Calculated properties

With HSE06, we obtain for InBi3Se6 (P2_1/m) a computed band gap of 0.7 eV. Measurements on Bi1.5In0.5Se3 (alloy, R-3m) find a band gap of 0.6 eV (film, optical).

Calculations on the (110) surface of PdPtSc2 (Fm-3m) (6.9 Å film) with r2SCAN yield a computed band gap of 0.0 eV.

Calculations on the (100) surface of SnRu2U2 (P4/mbm) (3.7 Å film) with r2SCAN+SOC yield a computed band gap of 0.0 eV.

Calculations on the (110) surface of ScPd5Zn4 (P4/mmm) (9.0 Å film) with PBEsol yield a computed band gap of 0.0 eV.

With HSE06, we obtain for the (100) surface of Pt2Nb (Immm) (7.0 Å film) a computed band gap of 0.0 eV.

With BEEF-vdW, we obtain for the (101) surface of AuPt (P4/nmm) (10.6 Å film) a computed band gap of 0.0 eV. As measured, bulk Au0.5Pt0.5 (alloy) has a band gap of 0 eV (metallic, no gap).

With HSE06, we obtain for Hf8B5C3 (I4/mmm) a computed band gap of 0.0 eV.

With optB88-vdW, we obtain for ZnHgGeTe4 (C2) (remark: doubtful: the gap is so narrow that the bands may be crossed or inverted) a computed band gap of 0.1 eV.

With r2SCAN, we obtain for the (101) surface of Al5Ni2RuTi2 (P4/mmm) (11.4 Å film) a computed band gap of 0.0 eV.

With r2SCAN, we obtain for tetragonal strontium zirconate (I4/mcm) a computed band gap of 4.2 eV.

With PBEsol, we obtain for the (001) surface of GaInCa3 (Cmcm) (10.5 Å film) a computed band gap of 0.0 eV.

Calculations on PdRu5Zr6 (Immm) with HSE06 yield a computed band gap of 0.0 eV.